{"compound": "tetragonal ordered Sn0.5Ge0.5Se0.75Te0.25", "space_group": "No. 123", "system": "at a pressure of 1 GPa", "method": "DFT (LDA)", "cell volume per atom [Å3/atom]": 24.3}
{"compound": "orthorhombic ordered AlP0.25As0.75", "space_group": "No. 25", "method": "revPBE", "cell volume per atom [Å3/atom]": 23.2}
{"compound": "tetragonal RuIr", "space_group": "No. 123", "system": "(001) plane strained biaxially by +1.5%", "method": "PW91", "cell volume per atom [Å3/atom]": 14.4}
{"compound": "hexagonal Pd6GeSi2", "space_group": "No. 174", "method": "DFT-PBEsol", "cell volume per atom [Å3/atom]": 14.4}
{"compound": "AgIn", "space_group": "P4mm", "system": "started as Cmm2", "method": "MACE-MPA-0 (machine-learned potential)", "remark": "doubtful: it relaxed to a cell whose proportions differ from the given one's by over 8%", "cell volume per atom [Å3/atom]": 21.6}
{"compound": "monoclinic LiMoP2O8", "space_group": "No. 14", "system": "-4.5% axial strain in the [100] direction", "method": "CHGNet 0.3.0 (machine-learned potential)", "cell volume per atom [Å3/atom]": 12.3}
{"compound": "alpha-quartz silica", "space_group": "No. 154", "system": "(11-20) plane strained biaxially by +1.5%", "method": "PBE+D3(BJ)", "cell volume per atom [Å3/atom]": 12.7, "experimental value": "unstrained SiO2 (P3221): volume = 12.58 Å³/atom (298 K, diffraction)"}
{"compound": "hexagonal palladium silicide", "system": "(0001) plane strained biaxially by -2%", "method": "MACE-MPA-0 (machine-learned potential)", "cell volume per atom [Å3/atom]": 14.3, "experimental value": "unstrained Pd2Si (P-62m): volume = 13.94 Å³/atom (diffraction)"}
{"compound": "27R-silicon carbide", "space_group": "No. 160", "system": "+1% axial strain in the [1-100] direction", "method": "MACE-MPA-0 (machine-learned potential)", "cell volume per atom [Å3/atom]": 10.6, "experimental value": "unstrained SiC (27-layer polytype, R3m): volume = 10.34 Å³/atom (diffraction)"}
{"compound": "monoclinic ordered GaTe0.375Se0.375S0.25", "space_group": "No. 8", "method": "PBE+D3(BJ)", "cell volume per atom [Å3/atom]": 26.1}
{"compound": "tetragonal WTaGe2Si2", "space_group": "No. 99", "method": "MACE-MPA-0 (machine-learned potential)", "cell volume per atom [Å3/atom]": 14.9}
{"compound": "monoclinic Fe5Co3", "space_group": "No. 12", "system": "(001) plane strained biaxially by +1.2%", "method": "MACE-MPA-0 (machine-learned potential)", "cell volume per atom [Å3/atom]": 11.8}
{"compound": "cubic Mn2Ta2O7", "space_group": "No. 227", "system": "non-spin-polarized", "method": "DFT-PBEsol", "cell volume per atom [Å3/atom]": 9.8}
{"compound": "W2SeO9", "space_group": "P4/mmm", "system": "at 4.5 GPa", "method": "DFT-PBE", "cell volume per atom [Å3/atom]": 13.4}
{"compound": "MoWS2Se2", "space_group": "P3m1", "method": "PBE+D3(BJ)", "cell volume per atom [Å3/atom]": 18.5}
{"compound": "tetragonal La2NiO4", "space_group": "No. 139", "method": "DFT-PBEsol", "cell volume per atom [Å3/atom]": 12.9, "experimental value": "volume = 13.52 Å³/atom (diffraction)"}
{"compound": "rhombohedral ordered Hg0.5Zn0.5S", "space_group": "No. 160", "method": "SevenNet-l3i5+D3(BJ) (machine-learned potential)", "cell volume per atom [Å3/atom]": 22.6}
{"compound": "wurtzite indium phosphide", "method": "DFT-PBEsol", "cell volume per atom [Å3/atom]": 25.3, "experimental value": "InP (F-43m): volume = 25.27 Å³/atom (diffraction)"}
{"compound": "tetragonal BaSr2Sn3O9", "space_group": "No. 123", "method": "MACE-MPA-0 (machine-learned potential)", "cell volume per atom [Å3/atom]": 14.1}
{"compound": "orthorhombic indium sulfide", "space_group": "No. 44", "method": "DFT (LDA)", "cell volume per atom [Å3/atom]": 24.4, "experimental value": "In2S3 (R-3c): volume = 21.83 Å³/atom (diffraction)"}
{"compound": "tetragonal Fe3Ni2", "space_group": "No. 123", "system": "(001) plane strained biaxially by -1%", "method": "DFT-PBEsol", "cell volume per atom [Å3/atom]": 10.7}
{"compound": "orthorhombic AuNiSe2", "space_group": "No. 38", "system": "at a pressure of 1.5 GPa", "method": "SevenNet-0 (machine-learned potential)", "cell volume per atom [Å3/atom]": 21.6}
{"compound": "2H-zinc selenide", "method": "RPBE+D3", "cell volume per atom [Å3/atom]": 22.9, "experimental value": "volume = 22.39 Å³/atom (diffraction)"}
{"compound": "TiSi", "space_group": "Cmmm", "system": "-3% uniaxial strain along [001]", "method": "DFT-PBEsol", "cell volume per atom [Å3/atom]": 14.0}
{"compound": "orthorhombic ordered Sn0.5Ge0.5Te", "space_group": "No. 31", "method": "rev-vdW-DF2", "cell volume per atom [Å3/atom]": 30.0}
{"compound": "monoclinic KH2PO3S", "space_group": "No. 8", "system": "(010) plane strained biaxially by +1%", "method": "PET-MAD-S 1.6 (machine-learned potential)", "cell volume per atom [Å3/atom]": 14.5, "experimental value": "unstrained KH2PO3S (Cm): volume = 14.40 Å³/atom (293 K, diffraction)"}
{"compound": "antiperovskite Ca3PbO", "space_group": "Pm-3m", "system": "at 1 GPa", "method": "PET-OMAD-S (machine-learned potential)", "cell volume per atom [Å3/atom]": 21.7, "experimental value": "Ca3PbO (Pm-3m) at ambient pressure: volume = 22.77 Å³/atom (diffraction)"}
{"compound": "CaMgTa2N4", "space_group": "I-4m2", "method": "PET-OMat-S (machine-learned potential)", "cell volume per atom [Å3/atom]": 11.2}
{"compound": "cubic CoFe", "space_group": "No. 221", "method": "DFT (r2SCAN)", "cell volume per atom [Å3/atom]": 11.4, "experimental value": "volume = 11.66 Å³/atom (diffraction)"}
{"compound": "tetragonal CoCuAl2", "space_group": "No. 123", "system": "+1.5% axial strain in the [100] direction", "method": "SevenNet-0 (machine-learned potential)", "cell volume per atom [Å3/atom]": 12.6}
{"compound": "α-tin monoxide", "system": "(001) plane strained biaxially by +1%", "method": "vdW-DF", "remark": "doubtful: it relaxed to a cell whose proportions differ from the given one's by over 8%", "cell volume per atom [Å3/atom]": 21.4, "experimental value": "unstrained SnO (P4/nmm): volume = 17.46 Å³/atom (diffraction)"}
{"compound": "monoclinic ordered MoSe1.25S0.75", "space_group": "No. 8", "system": "+1% axial strain in the [010] direction", "method": "rev-vdW-DF2", "cell volume per atom [Å3/atom]": 19.7}